Mo4S2Se3Te3 (space group P1, triclinic), Br_Te (site 3 of 3), 1 out of 6
functional: LDA
remark: doubtful: it includes the strain energy of another functional's geometry
substitution energy: 0.18 eV

Zn2Pd4Pt2TaSc7 (space group Cm, monoclinic), intermediate defect pair
functional: r2SCAN+D3(BJ)
density of states within about 0.4 eV of the Fermi level: 0.678 states/eV per atom

YVO4 (space group I41/amd), Pt substituting for Y, 1 in 6
functional: DD-RSH-CAM
calculated widest gap near the Fermi level: 4.072 eV
calculated gap between filled and empty levels: 4.072 eV
net spin moment of the cell: 1 μB
largest spin moment on one atom: 0.571 μB
lab value: undoped YVO4 (I41/amd): band gap 3.8 eV

Ag2Au2La (100) surface (space group I4/mmm, tetragonal), 10.0 Å slab
functional: PBEsol
work function: 3.63 eV

Hg2PdRb2Cl8 (space group C2/m, monoclinic), neutral Hg_Rb, periodic cell with 26 atoms
functional: HSE06
mean outward shift of the defect site's first shell of neighbours: -0.035 Å
largest shift of a host atom: 0.162 Å

Hf4MoC5 (space group R-3m), neutral Hf vacancy (site 2 of 2), 30-atom cell
functional: HSE06
density of states within about 0.4 eV of the Fermi level: 0.324 states/eV per atom

Hf3P (100) surface (space group I-4, tetragonal), 10.6 Å slab
functional: r2SCAN+SOC
density of states within about 0.2 eV of the Fermi level: 0.729 states/eV per atom

Ga2CuAsSe2 (space group Cmc21, orthorhombic)
functional: SG4
remark: doubtful: it includes the strain energy of another functional's geometry
energy of formation: -0.29 eV per atom

MnB (space group Cmcm, orthorhombic), Ti_Mn, 1 out of 12
functional: PBEsol+DMFT
largest lasting moment of a d shell in the paramagnet: 1.383 μB
largest instantaneous moment of a d shell: 2.296 μB

oP10-FeB4
functional: PBEsol
volume: 7.0 Å³ per atom
lab value: volume 7.28 Å³/atom (diffraction)

SrCaCr2O8 (space group I-4m2), neutral O vacancy (site 1 of 2), 36-atom cell, from the pure elements
functional: PBEsol
defect formation energy: 3.76 eV

CdMgS2 (space group P-4m2, tetragonal), neutral Cd_S, periodic cell with 32 atoms
functional: r2SCAN
mean outward shift of the defect site's first shell of neighbours: 0.254 Å
largest shift of a host atom: 0.395 Å

YAuSi (space group P31m), Ag substituting for Au, 1 in 9
functional: PBEsol
density of states within about 0.4 eV of the Fermi level: 0.232 states/eV per atom

LiAg3Bi4Zr2O8Se4 (space group C222)
functional: r2SCAN
remark: doubtful
hole mass (harmonic mean over directions): 0.550 m_e

rock-salt TiC (space group Fm-3m), Cr substituting for Ti, 3.7% Cr
functional: HSE06
density of states within about 0.4 eV of the Fermi level: 0.158 states/eV per atom

enargite-type Cu3SbS4, Mg_Cu (site 1 of 2), 1 out of 12
functional: optPBE-vdW
remark: doubtful: it includes the strain energy of another functional's geometry
substitution energy: -2.06 eV

MgHgSi2P4 (space group I-4)
functional: PET-OMAD-S+D3(BJ) (machine-learned potential)
bulk modulus: 85 GPa

VMn2As (space group Fm-3m)
functional: PBEsol+DMFT
largest lasting moment of a d shell in the paramagnet: 0.122 μB
largest instantaneous moment of a d shell: 1.836 μB
mass enhancement of the quasiparticles: 1.292

Sc2ZrNiCu2Al2Ga (space group Amm2)
functional: LDA
calculated band gap: 0.00 eV

Zr3Au3Cu2 (space group P-62m), Nb substituting for Zr, 1 in 9
functional: HSE06
substitution energy: 1.16 eV

InCoRhTi (space group I-4m2, tetragonal), neutral Rh_Ti, 32-site supercell, all Δμ = 0 relative to the elemental phases
functional: MACE-MPA-0 (machine-learned potential)
defect formation energy: 1.57 eV

half-Heusler PdZrGe, Cu_Pd, 1 out of 16
functional: r2SCAN
lattice constant a: 6.123 Å
mean distance from the doped site to its 8 nearest neighbours: 2.612 Å
change in volume per atom: -0.478 %

Cu2BeI4 (101) surface (space group I-42m, tetragonal), 21.0 Å slab
functional: r2SCAN+D4
electron affinity: 2.41 eV

SrRu2SiP (space group I4mm), (100) surface, 8.2 Å film
functional: HSE06
calculated band gap: 0.00 eV

Pt2VSSe5 (space group Cm, monoclinic), 2D form, layer number N = 1
functional: rVV10
cleavage energy: 0.47 J/m²

SnGe3Pb5C (space group R3m)
functional: rVV10
density of states within about 0.4 eV of the Fermi level: 0.505 states/eV per atom

Mg3Sr4 (space group Cmmm, orthorhombic), In_Mg, 1 out of 12
functional: TM
density of states within about 0.4 eV of the Fermi level: 1.083 states/eV per atom

CrRh5 (space group P-62m), (10-10) surface, 16.0 Å film
functional: HSE12s
calculated band gap: 0.00 eV

ZnCdMg2S4 (010) surface (space group Cm, monoclinic), 8.0 Å slab
functional: HSE06
electron affinity: 3.20 eV

Al4Ga2InSc3N10 (space group C2, monoclinic)
functional: HSE06
energy of mixing from In2GaAl2N5 and Sc2GaAl2N5 in the I-4m2 structure: -4.834 meV/atom

CuTiSb (001) surface (space group I4/mmm, tetragonal), 13.4 Å slab
functional: r2SCAN
surface energy: 0.80 J/m²

Fe2B3 (space group P63/mmc), Ni substituting for Fe, 6.25% Ni
functional: PBEsol
density of states within about 0.4 eV of the Fermi level: 0.397 states/eV per atom